Simulation summary

| Formula | Space group | Functional | Remark | Formation enthalpy [eV atom⁻¹] | experimental value |
|---|---|---|---|---|---|
| Zr6Sn2O | P-3m1, trigonal | DFT (r2SCAN) | - | -0.99 | - |
| Li2AgAsS4 | I-42m, tetragonal | DFT-PBEsol | - | -0.58 | - |
| BaCdBiH | P3m1, trigonal | hybrid DFT (HSE06) | - | -0.63 | - |
| AuCuIn4 | P4/mmm, tetragonal | DFT (LDA) | - | -0.17 | - |
| Cu2HgSnTe4 | I-42m | BEEF-vdW | - | -0.12 | - |
| Na2SnCd2Te4 | C2/m | PET-OMat-S (machine-learned potential) | - | -0.53 | - |
| Au2In2Sb | P-3m1, trigonal | BEEF-vdW | - | -0.09 | - |
| CsNaHgF6 | P3m1, trigonal | hybrid DFT (HSE06) | - | -1.63 | - |
| ZrIrCoAl | F-43m, cubic | hybrid DFT (HSE06) | - | -0.98 | - |
| PtSnSeS2 | C2/m | r2SCAN+rVV10 | - | -0.45 | - |
| Sc6In3P2N | C2/m, monoclinic | DFT (LDA) | doubtful: it includes the strain energy of another functional's geometry | -1.13 | - |
| MgZnSe2 | R3m, rhombohedral | DFT (r2SCAN) | - | -1.14 | - |
| AgBSiO4 | I-4, tetragonal | MS-PBEl | - | -1.97 | - |
| InAlPSb | Pm, monoclinic | PET-OMat-S (machine-learned potential) | - | -0.22 | - |
| pyrargyrite Ag3SbS3 | - | hybrid DFT (HSE06) | - | -0.22 | formation enthalpy -141 kJ/mol, or -0.209 eV per atom (at 298 K, by electromotive force measurements) |
| LiNb3O8 | C2/c, monoclinic | r2SCAN+D3(BJ) | - | -2.87 | - |
| Ge2ScSbSe5 | R3m, rhombohedral | rVV10 | - | -0.61 | - |
| Ga2Al2P3Bi | P3m1 | hybrid DFT (HSE06) | - | -0.39 | - |
| NbZr2CN2 | Imm2, orthorhombic | DFT (r2SCAN) | - | -1.47 | - |
| SrNbP2O8 | C2/m | DFT-PBEsol | - | -2.60 | - |
| Bi3AsTe6 | R3m | rev-vdW-DF2 | doubtful: it includes the strain energy of another functional's geometry | -0.16 | - |
| MgMnCo2 | P4/mmm, tetragonal | DFT (r2SCAN) | - | 0.12 | - |
| MgAl2Si2 | P-3m1, trigonal | PET-MAD-S 1.6 (machine-learned potential) | - | -0.02 | - |
| Rb2HgF6 | Fm-3m, cubic | r2SCAN+SOC | - | -1.95 | - |
| In2Al3GaAs4Sb2 | Cm, monoclinic | MACE-MPA-0 (machine-learned potential) | - | -0.25 | - |
| Al2CS | P-4m2, tetragonal | DFT (r2SCAN) | - | -0.71 | - |
| TiAg2 | P6/mmm, hexagonal | DFT-PBEsol | - | 0.04 | - |
| ZrPtCu2 | P4/mmm, tetragonal | SevenNet-l3i5 (machine-learned potential) | - | -0.34 | - |
| SrCuSi3 | I4mm, tetragonal | DFT (r2SCAN) | - | -0.28 | - |
| Y2Ir2Cu | Immm | AM05 | doubtful: it includes the strain energy of another functional's geometry | -0.59 | - |
| CdInGaSe2Te2 | C2, monoclinic | r2SCAN+SOC | - | -0.60 | - |
| NaRbBi2Se4 | C2, monoclinic | DFT (r2SCAN) | - | -0.80 | - |